Computed values

Q: What does HSEsol give for cubic TiPtSi (F4̄3m)?
A: The volume is 16.4 Å3/atom.

Q: What does DFT (PBEsol) give for rhombohedral SrCu₂Ga (R3̄m)?
A: The volume is 20.2 Å3/atom.
As measured, SrCu2Ga (R-3m) has a volume of 20.96 Å³/atom (diffraction).

Task: estimate the DFT (PBEsol) result for tetragonal TiBe₂Si₂ (I4/mmm).
Answer: volume 12.4 Å3/atom

Task: estimate the r2SCAN+rVV10 result for hexagonal MgSb₂Se₂S₂ (P6₃mc).
Answer: volume 24.0 Å3/atom

Q: What does r2SCAN+rVV10 give for rhombohedral BaSb₂B₂O₇ (R32)?
A: The volume is 13.6 Å3/atom.

Q: What does r2SCAN+rVV10 give for monoclinic CaBi₂Ta₂O₉ (C2/m)?
A: The volume is 13.4 Å3/atom.
Experimentally, CaBi2Ta2O9 (Cmc21) has a volume of 13.21 Å³/atom (diffraction).

Task: estimate the r2SCAN+U result for GeV2O7 (C2/c).
Answer: volume 9.8 Å3/atom

Q: What does r2SCAN meta-GGA give for tetragonal Na₄NbO₄ (I4̄2m)?
A: The volume is 16.4 Å3/atom.

Q: What does DFT (PBEsol) give for monoclinic Pd₂Au₃ (C2/m)?
A: The volume is 16.0 Å3/atom.

Task: estimate the HSE06 hybrid DFT result for orthorhombic Sc₂PdPtBiSb (I2₁2₁2₁).
Answer: volume 21.8 Å3/atom

Task: estimate the HSEsol result for monoclinic ScPSe₄ (C2/m).
Answer: volume 26.2 Å3/atom

Q: What does r2SCAN meta-GGA give for triclinic Zr₄Mo (P1̄)?
A: The volume is 21.3 Å3/atom.

Task: estimate the r2SCAN meta-GGA result for triclinic Ca₂Cu₃Zn₈Al₆ (P1̄).
Answer: volume 15.7 Å3/atom

Task: estimate the r2SCAN+rVV10 result for PdO2 (Pa-3).
Answer: volume 9.7 Å3/atom

Q: What does DFT (PBEsol) give for LaAg8Al4 (I4/mcm)?
A: The volume is 18.4 Å3/atom.

Task: estimate the r2SCAN+rVV10 result for orthorhombic NiGeS (Pbca).
Answer: volume 14.8 Å3/atom

Q: What does r2SCAN meta-GGA give for Ba3In2Ge4 (P31m)?
A: The volume is 30.5 Å3/atom.

Q: What does r2SCAN+rVV10 give for tetragonal LaBiTe (P4/nmm)?
A: The volume is 32.5 Å3/atom.

Task: estimate the r2SCAN+D4 result for hexagonal Pt₆SbAsTe₂ (P6̄m2).
Answer: volume 19.4 Å3/atom

Q: What does optB86b-vdW give for NaBa2Ir (Cmcm)?
A: The volume is 34.8 Å3/atom.

Task: estimate the r2SCAN meta-GGA result for orthorhombic MoSb₂O₆ (Aea2) (spin polarization neglected).
Answer: volume 14.4 Å3/atom
In the lab, MoSb2O6 (P-1) shows a volume of 14.05 Å³/atom (diffraction).

Q: What does r2SCAN+rVV10 give for rhombohedral Sn₁₃Te₁₀S₃ (R3)?
A: The volume is 30.5 Å3/atom.

Task: estimate the r2SCAN meta-GGA result for orthorhombic Zr₂Al (Cmmm).
Answer: volume 20.5 Å3/atom

Task: estimate the r2SCAN+rVV10 result for Li2IrF (P63/mmc).
Answer: volume 10.4 Å3/atom